Simulation summary

r2SCAN+rVV10 predicts that monoclinic yttrium chloride (YCl3) (space group C2/m) has a density of 2.71 g/cm³, an energy above competing phases of 29 meV/atom and a cohesive energy of 4.75 eV/atom. When it is measured, the density is 2.67 g/cm³ and the cohesive energy is 4.64 eV per atom (heats of formation).

r2SCAN predicts that NaCl-type lanthanum antimonide (no spin) has a volume of 35.3 Å³ per atom. Measurements on LaSb (Fm-3m) find a volume of 34.35 Å³/atom (diffraction).

r2SCAN predicts that the orthorhombic SnGeO4 (010) surface (space group Cmmm) has an ionization potential of 7.61 eV.

AFQMC on cohesion (with the RPA's size correction) predicts that chalcopyrite-type zinc germanium phosphide has a cohesive energy by AFQMC of 3.379 eV per atom and a share of the cohesive energy that comes from correlation of 52 %.

r2SCAN gives orthorhombic Hf2CoCuGe2 (space group Pmc21) (no spin) a bulk modulus of 166 GPa.

revTPSS predicts that tetragonal V2Ga5 (space group P4/mbm) has a density of 7.21 g/cm³ and a states at Fermi level of 0.54 per eV per atom.

r2SCAN predicts that cubic ye'elimite (calcium sulfoaluminate) has a net moment of 0.00 μB per atom.

G0W0 from r2SCAN, before the exciton predicts that monoclinic LaSnF7 (space group P21/c) has a computed band gap by G0W0, before the exciton of 10.05 eV.

r2SCAN gives the tetragonal Cu2GaAlTe4 (110) surface (space group I-4) a surface energy of 0.38 J/m².

r2SCAN predicts that the (001) surface of Y2Ni2Ga7Ge (space group Amm2) (no spin) has a surface energy of 1.06 J/m².

HSE06 gives Ca2PbO4 (space group Pbam) a computed least direct gap of 3.02 eV.

r2SCAN+U+rVV10 predicts that the (10-1) surface of MnTaOF5·4H2O (space group P21) (remark: perhaps lowered by a distortion) has a surface energy of 0.24 J/m².

HSE06 gives triclinic Dy2CuGe4O12 (space group P-1) (remark: 4f levels left out) a computed band gap of 4.32 eV.

r2SCAN+rVV10 predicts that trigonal SbTeBr (space group P3m1) has a density of 5.48 g/cm³, an energy above competing phases of -24 meV/atom and a cohesive energy of 2.63 eV/atom.

r2SCAN+rVV10 gives the monoclinic Cu2HgGeTe2Se2 (111) surface (space group C2) a surface energy of 0.50 J/m².

HSE06 gives rock-salt PbTe (space group Fm-3m) a computed least direct gap of 1.15 eV. In experiments on PbTe (Fm-3m), the smallest direct gap is 0.32 eV (rocksalt, 300 K, direct).

r2SCAN gives orthorhombic BaMg2O3 (space group Cmc21) a net moment of 0.00 μB per atom.

r2SCAN predicts that orthorhombic LuPt (space group Pnma) has a computed band gap of 0.00 eV.

r2SCAN+U predicts that rhombohedral manganese orthotellurate (Mn3TeO6) (space group R-3) has a net moment of 0.00 μB per atom.

HSE06 predicts that tetragonal HgZnSi2P4 (space group I-4) has a computed least direct gap of 2.23 eV, a density of 4.61 g/cm³ and an energy above competing phases of 5 meV/atom.

r2SCAN+rVV10 gives RbHgSb (space group P63/mmc) an energy of formation of -0.46 eV per atom.

r2SCAN gives the (0001) surface of SrAlSiH (space group P3m1) (remark: may be polar) a surface energy of 0.80 J/m².

r2SCAN predicts that Na2Sn(BO3)2 (space group R-3) has a shear modulus of 51 GPa and a Young's modulus of 129 GPa.

r2SCAN gives NbAu (space group Pmmn) a shear modulus of 59 GPa and a Young's modulus of 161 GPa.